compound, symmetry, system, functional, remark, result, experiment
SnGe₃, "P3m1, No. 156", -, PBEsol, -, lattice parameter a 4.165 Å; c 13.68 Å; mass density 5.439 g/cm^3; mean nearest-neighbor separation 2.522 Å; shortest Sn–neighbor distance in the first coordination shell 2.593 Å; longest Sn–neighbour distance in the first coordination sphere 2.663 Å, -
InAlSe₃, "P6₃/mmc, No. 194", -, PET-OMAD-S (machine-learned potential), -, formation enthalpy -0.55 eV per atom, -
VCoSi, F-43m, -, PBE, -, compression modulus 193 GPa, -
Zr₃Si₃N₈, "R3, No. 146", +0.5% uniaxial strain along [0001], MACE-MPA-0+D3(BJ) (machine-learned potential), -, ΔE vs. the undeformed cell 0.211 meV/atom; applied uniaxial stress (σ > 0 for tension) 1.147 GPa, -
Hf2SnGeO8, Cmmm, "+1% biaxial strain in the (001) plane, other dimensions held", SCAN, -, conduction-band effective mass 0.34 m_0, -
MgZn₅O₆, "P-3m1, No. 164", -3% uniaxial strain along [11-20], WC, -, atomic volume 9.5 Å³ per atom, -
MnFe3Co2Ni2, Fmmm, -, PET-OMat-S (machine-learned potential), -, lowest optical phonon frequency at Γ (imaginary shown as negative) -95.23 1/cm, -
stannite-type Cu₂ZnGeTe₄, -, -, PBE, -, atomic volume 28.1 Å³ per atom, -
AlN (aluminum nitride), "F-43m, No. 216", "+1.5% uniaxial strain along [111], other dimensions held", PBE, -, theoretical min. direct gap 3.820 eV, "AlN (F-43m): smallest direct gap = 5.93 eV (film, spectroscopic ellipsometry)"
TaCo3, Pm-3m, on the lattice of TaRu3, MACE-MPA-0 (machine-learned potential), -, polycrystalline shear modulus in the Voigt-Reuss-Hill approximation 50.28 GPa; E_VRH 120.2 GPa; C11 118.7 GPa; C12 39.27 GPa; C44 58.90 GPa; VRH Poisson's ratio 0.195, -
LuAlP₂, "P3m1, No. 156", -, r2SCAN, -, theoretical min. direct gap 2.142 eV, -
Al3NP2, P3m1, on the lattice of Ga3NP2, LDA (VWN), doubtful: the gap is so narrow that the bands may be crossed or inverted, theoretical min. direct gap 0.065 eV, -
SrHfRu₂Si₂, "P4mm, No. 99", -, r2SCAN, -, N(E) within ~0.2 eV of EF 0.618 states/eV per atom, -
PtTiSi, F-43m, -, WC, -, Fermi-surface average of vF 1.856 10⁵ m/s; maximum local spin moment 0.134 μ_B, -
MgCd₂ZnO₄, "Pm, No. 6", +1.6% biaxial strain in the (100) plane, revTPSS, -, hole conductivity effective mass (directional harmonic mean) 0.369 m_0, -
InGaSe₂, "P-3m1, No. 164", -, LDA, -, formation enthalpy -0.50 eV per atom, -
Tl₂ClI, -, "sheet, +3% biaxial strain in its plane", rSCAN, doubtful, ionisation energy 5.49 eV, -
CsCl-type iron monosilicide, -, -, AM05, -, Fermi-surface average of vF 1.980 10⁵ m/s, -
WMo₃S₆Se₂, "Pm, No. 6", "+1% uniaxial strain along [010], other dimensions held", r2SCAN+D3(BJ), -, mean nearest-neighbor separation 2.420 Å; shortest Se–neighbor distance in the first coordination shell 2.523 Å; longest Se–neighbour distance in the first coordination sphere 2.531 Å, -
ZrSiO₄ (zirconium silicate), "P2, No. 3", -, PBEsol, doubtful, hole conductivity effective mass (directional harmonic mean) 2.235 m_0, -
wurtzite indium nitride, -, +1.5% biaxial strain in the (0001) plane, GFN1-xTB (tight binding), -, atomic volume 17.7 Å³ per atom, unstrained InN (P63mc): volume = 15.39 Å³/atom (diffraction)
Fe₆GaSn, "P-6m2, No. 187", spins alternating (0001) planes, PBEsol, -, N(E) within ~0.2 eV of EF 1.146 states/eV per atom; spin polarization near the Fermi level 0.64 %; maximum local spin moment 1.898 μ_B; total energy with respect to the ferromagnetically initialised solution 155.4 meV per Fe atom, -
YNi2B2C, I4/mmm, -, LAK, doubtful: it includes the strain energy of another functional's geometry, formation enthalpy -0.47 eV per atom, -
B2 CoAl, Pm-3m, -, SCAN, -, N(E) within ~0.2 eV of EF 0.339 states/eV per atom; Fermi-surface average of vF 2.909 10⁵ m/s, -